First-principles data

When titanite-type CaSi2O5 in C2/c is calculated with DD-PBE0, the calculated band gap is 8.2 eV.
We ran PBEsol+D3 on RbAlSe2O8 in P-3m1 (at 8 GPa) and found that its calculated band gap is 3.0 eV.
When LaLuS3 in #62 is calculated with sX-LDA, the calculated band gap is 3.0 eV.
When Cu2ZnGeS4 in Ama2 (-2% biaxial strain in the (001) plane) is calculated with optB88-vdW (remark: doubtful: the result may owe much to the strain of another method's geometry), the calculated band gap is 0.3 eV. When unstrained Cu2ZnGeS4 (wurtz-stannite, Pmn21) is measured, the band gap is 2.02 eV (300 K, indirect, average or recommended value).
We ran HSE06 on WTe2 in P63/mmc and found that its calculated band gap is 0.0 eV. Measurements on WTe2 (1T' monolayer, Pmn21) find a band gap of 0.06 eV (monolayer, film, ARPES).
We ran HSE06 on Hg2Be3Se3Te2 in Cm (+2% uniaxial strain along [010]) and found that its calculated band gap is 1.4 eV.
We ran DD-RSH-CAM on SnGeO2 in Pc (+0.5% biaxial strain in the (010) plane) and found that its calculated band gap is 2.7 eV.
We ran optB88-vdW on Co3Mn5Nb3Zn in #156 and found that its calculated band gap is 0.0 eV.
We ran r²SCAN on ordered IrSbTe0.25S0.75 in #146 and found that its calculated band gap is 1.3 eV.
When C18H14O2Se2 in P-1 (-1.5% biaxial strain in the (001) plane) is calculated with r2SCAN50, the calculated band gap is 3.6 eV.
When ordered In0.5Al0.5As in #156 is calculated with DSH, the calculated band gap is 1.4 eV.
We ran RS-DDH on Mg2O6PbZr in #146 (biaxially strained by +3% in the (0001) plane, cell otherwise fixed) and found that its calculated band gap is 4.0 eV.
When Hf2O8SiTi in #10 is calculated with GLLB-SC, the calculated band gap is 4.2 eV.
When SrCu2O4 in I41/a (+1.2% shear strain between [110] and [001]) is calculated with HSE06, the calculated band gap is 2.2 eV.
We ran PBEsol on IrS2Ti6 in #189 and found that its calculated band gap is 0.0 eV.
We ran PBEsol+DMFT on MnSnSr in #129 and found that its calculated band gap is 0.0 eV.
We ran HSE06@PBE on MgIn2S4 in P63mc (+1% uniaxial strain along [1-100], other dimensions held) and found that its calculated band gap is 1.4 eV.
We ran mTASK on C16H4F6P2O2 in #2 and found that its calculated band gap is 1.9 eV.
When IrRe3 in #221 is calculated with r²SCAN, the calculated band gap is 0.0 eV.
When FeHfSb in #186 is calculated with PBEsol+DMFT, the calculated band gap is 0.0 eV.
We ran HSE06 on ordered Hf0.5Zr0.25Ti0.25O2 in #121 and found that its calculated band gap is 5.0 eV.
When AlAs (ε_biax = -3% in the (001) plane) is calculated with HSE06@PBE, the calculated band gap is 1.8 eV. In experiments on unstrained AlAs (cubic, F-43m), the band gap is 2.16 eV (indirect).
When C4H6O2Se2 in #2 (constrained to the C4H6O2S2 lattice) is calculated with LDA, the calculated band gap is 1.6 eV.
When C6H6S6 in #14 (uniaxial strain ∥ [010]: +1.6%) is calculated with r2SCANh, the calculated band gap is 3.4 eV.